Simulation summary

Calculations on the (001) surface of KNaZnSe2 (space group C2/c) (8.1 Å film) with DFT-PBEsol yield an ionization potential of 4.63 eV.
Calculations on BaSiF<sub>6</sub> (space group Fm-3m) with r2SCAN+D4 yield an average volume per atom of 19.5 Å3/atom. As measured, BaSiF6 (R-3m) has a volume of 13.08 Å³/atom (diffraction).
With AM05, we obtain for a neutral Sc antisite on the In site (ScIn) in In<sub>2</sub>Zr<sub>9</sub>Sc (space group P4/mmm) (supercell size: 24 atoms, reference: pure elements) (remark: doubtful: it includes the strain energy of another functional's geometry) a defect formation energy of 1.33 eV.
With PET-OMat-S (machine-learned potential), we obtain for AuAg2In (space group I4/mmm) an elastic tensor component C<sub>44</sub> of 25.58 GPa and a Poisson's ratio from the Hill-averaged bulk and shear moduli of 0.392.
With hybrid DFT (HSE06), we obtain for Te at the Se position (TeSe) (site 1 of 3) in Zn<sub>6</sub>Hg<sub>2</sub>S<sub>5</sub>Se<sub>3</sub> (space group R3m) (1 of 9 replaced) a calculated widest gap in the density of states around E<sub>F</sub> of 0.842 eV and a calculated gap between the highest occupied and lowest unoccupied levels of 0.842 eV.
Calculations on Ga<sub>4</sub>As<sub>3</sub>Bi (space group Amm2) with hybrid DFT (HSE06) yield a calculated gap between the highest occupied and lowest unoccupied levels of 0.027 eV.
With HISS, we obtain for the (110) surface of CsCaBr3 (space group Cmcm) (12.4 Å film) a calculated lowest direct bandgap of 5.792 eV.
With DFT-PBEsol, we obtain for a MnP-type PtGe(110) slab (space group Pnma) (film thickness 9.4 Å) an E<sub>surf</sub> of 1.45 J/m².